Computed values

* orthorhombic ZrTiSi2 in Pmn2_1, no. 31, uniaxially strained by -1% along [001]: PBEsol V/N 15.8 Å^3/atom
* zincblende gallium(III) nitride in F-43m, no. 216, under an applied pressure of 1.5 GPa: PET-OMat-S (machine-learned potential) V/N 11.7 Å^3/atom [experimental value: GaN (P63mc) at ambient pressure: volume 11.52 Å³/atom (diffraction)]